Simulation summary

We ran r2SCAN on the point defect Pt_Al[0] (5-fold site) in SrPtAl6 intermetallic [P4/mmm] (32-site supercell, all Δμ = 0 relative to the elemental phases) (remark: doubtful) and found that its formation energy is -2.35 eV.
When the point defect Ga_Si (next to 8 Nb and 2 Si) in tantalum niobium silicide (TaNb4Si3) [C2/c] (1 in every 12 substituted) is calculated with HSE06, the substitutional energy is 0.91 eV.
When the (11-20) surface of Hf2AlN [R-3m] (4.7 Å film) is calculated with PBEsol, the computed band gap is 0.00 eV.
When Sr2GeO4 (strontium orthogermanate) [P21/m] is calculated with HSE06, the computed E_g^dir is 5.361 eV.
We ran PBEsol on a (10-10)-oriented surface of MnCo intermetallic [P-3m1] (t_film = 4.2 Å) (remark: doubtful) and found that its surface energy σ is 3.03 J m-2.
We ran mTASK on magnesium zinc oxide (MgZn3O4) [C2/m] and found that its computed E_g^dir is 3.057 eV. In the lab, MgZn3O4 (alloy, P63mc) shows a band gap of 3.83 eV (film, optical absorption).
We ran MACE-MPA-0 (machine-learned potential) on VCrMnGe [F-43m] (remark: without LO-TO splitting) and found that its highest-frequency Γ mode without LO–TO splitting is 252 cm^-1.
We ran vdW-DF2 on a two-dimensional (2D) nanosheet of S7SeSn2Zr2 [Pm] (number of layers: 1) (remark: doubtful: it includes the strain energy of another functional's geometry) and found that its ΔH_f is -0.89 eV per atom.
We ran r2SCAN+SOC on a neutral Sn-on-Y antisite in MgYSn2 [P4/mmm] (32-atom cell, from the pure elements) and found that its formation energy is 2.86 eV.
We ran MACE-MPA-0+D3(BJ) (machine-learned potential) on NbS2Br2 [C2/m] and found that its V/N is 23.5 Å3/atom.
When the point defect V_Al[0] in Ba3Au4Al4 intermetallic [I-42m] (33-site supercell, all Δμ = 0 relative to the elemental phases) is calculated with r2SCAN, the formation energy is 0.52 eV.
When Br2ClCs3 (10-10) [P-3m1] (t_film = 17.4 Å) is calculated with HISS, the computed band gap is 5.04 eV.
When AlGaS2Se (0 1 0) [Cm] (t_film = 7.5 Å) is calculated with HISS, the computed E_g^dir is 3.437 eV.
When a (0 0 1)-oriented surface of lanthanum gallium telluride (La2GaTe) [Cmcm] (t_film = 8.7 Å) is calculated with mBEEF, the electronic DOS in a window of about ±0.2 eV centered on the Fermi energy is 0.805 states/eV per atom.
When a two-dimensional (2D) nanosheet of indium aluminum sulfide (InAlS3) [C2/m] (number of layers: 1) is calculated with optPBE-vdW, the energy of cleavage is 0.31 J m-2.
When FePbRh4SnZn [I-4m2] is calculated with HSE06 (remark: doubtful: it includes the strain energy of another functional's geometry), the mixing enthalpy with respect to P4/mmm FeRh4ZnPb2 and P4/mmm FeRh4ZnSn2 is 1.107 meV/atom.
When the point defect Cr_Mn[0] in Cr3MnGa2 intermetallic [P4mm] (24-site supercell, all Δμ = 0 relative to the elemental phases) is calculated with AM05 (remark: doubtful: it includes the strain energy of another functional's geometry), the formation energy is 0.16 eV.
When Ca3Cu2Ge6Pd4Sr [Cm] is calculated with rev-vdW-DF2 (remark: doubtful: it includes the strain energy of another functional's geometry), the ΔH_f is -0.56 eV per atom.
We ran r2SCAN0 on a neutral In vacancy (next to 2 N and 2 P) in In2Al2N3P [Pm] (under -2.4% of biaxial strain in the (001) plane (on the ordered crystal's own axes), 32-atom cell) and found that its computed gap between the highest occupied and lowest unoccupied levels is 2.121 eV, its total spin magnetic moment of the cell is 1 μ_B and its maximum site-projected spin moment is 0.572 μ_B.
We ran HSE12 on TaWGe [P-62m] and found that its electronic DOS in a window of about ±0.2 eV centered on the Fermi energy is 0.208 states/eV per atom.
We ran PBEsol on Ga4Se3Te3 (0 1 0) [Cm] (t_film = 6.1 Å) and found that its electron affinity is 4.19 eV.
When Ca2LaCu [P4mm] is calculated with PBEsol, the electronic DOS in a window of about ±0.4 eV centered on the Fermi energy is 1.143 states/eV per atom.
We ran HSE12s on a (10-11)-oriented surface of RhPt2Al4 intermetallic [R-3m] (t_film = 10.8 Å) and found that its E_vac − E_F is 3.99 eV.
When a two-dimensional (2D) nanosheet of 2H-tungsten disulphide [P63/mmc] (2-layer stack) is calculated with r2SCAN+D3(BJ), the valence band maximum below the vacuum level is 5.47 eV. As measured, WS2 (R3m) has an ionisation energy of 5.74 eV (film, 1 layer).
When a (10-10)-oriented surface of Hf2V3Fe intermetallic [P63/mmc] (t_film = 8.9 Å) is calculated with HSE06, the E_vac − E_F is 3.43 eV.
We ran HISS on CdGe2O6Sn (0 0 1) [C2/c] (t_film = 10.5 Å) and found that its computed E_g^dir is 3.193 eV.
We ran r2SCAN+SOC on a (10-10)-oriented surface of hafnium vanadium nitride (Hf2VN3) [P-3m1] (t_film = 5.4 Å) (remark: doubtful) and found that its electronic DOS in a window of about ±0.2 eV centered on the Fermi energy is 0.289 states/eV per atom.
When the point defect Br_S (site 1 of 4) in CdHgSSe [Cm] (1 in every 8 substituted) is calculated with SOGGA (remark: doubtful: it includes the strain energy of another functional's geometry), the substitutional energy is -0.02 eV.
We ran r2SCAN on the point defect Te_Os in lithium niobium osmium oxide (Li2NbOsO6) [R-3] (1 in every 4 substituted) (remark: not the ground state) and found that its a-axis length is 5.132 Å, its lattice constant c is 13.62 Å, its mean dopant–neighbour distance over the 6 closest atoms is 1.922 Å and its lattice volume change on a per-atom basis is 0.411 %.
When the (110) surface of ScZrNi2 [Fm-3m] (11.1 Å film) is calculated with r2SCAN+rVV10, the computed band gap is 0.00 eV.
We ran PBEsol on potassium lithium arsenide (K5LiAs2) [R-3m] and found that its electron band mass is 0.13 m0.
We ran r2SCAN on a neutral In-on-Sc antisite (site 2 of 2) in Sc2In3GaN6 [Pm] (24-atom cell) and found that its average outward movement of the atoms coordinating the defect site is 0.034 Å and its maximum host-atom displacement Δr_max is 0.053 Å.